First-principles data

When unstrained InSe (P63/mmc) is measured, the highest zone-centre phonon is 227 cm⁻¹ (micro-Raman at room temperature). With PBE+D3, we obtain for β-indium(II) selenide (under biaxial strain of +1.6% in the (0001) plane) (remark: without LO-TO splitting) a highest zone-center phonon of 220 cm⁻¹.